Simulation summary

We ran r²SCAN+rVV10 on Ruddlesden-Popper Sr3Fe2O6 (I4/mmm, #139) and found that its volume per atom is 13.6 Å3/atom.
When melilite-type Ba2MgGe2O7 is calculated with HSE, the volume per atom is 16.3 Å3/atom.
We ran r²SCAN on La3Mo2N6 (I4/mmm) and found that its volume per atom is 14.6 Å3/atom.
When Ba15CuHf16O48 (I4mm, #107) is calculated with GGA-PBEsol, the volume per atom is 14.4 Å3/atom.
We ran r²SCAN on MoBe8Sn4Si3P16 (I-4, #82) and found that its volume per atom is 18.5 Å3/atom.
We ran r²SCAN+rVV10 on 1T-NbSe2 and found that its volume per atom is 22.0 Å3/atom. Experimentally, NbSe2 (P-6m2) has a volume of 21.56 Å³/atom (diffraction).
We ran r²SCAN on Ga2Si2O7 (P2_1/c, #14) and found that its volume per atom is 11.0 Å3/atom.
We ran r²SCAN on Zn3Mo2O9 (P2_1/m, #11) and found that its volume per atom is 14.6 Å3/atom. In the lab, it shows a volume of 14.68 Å³/atom (diffraction).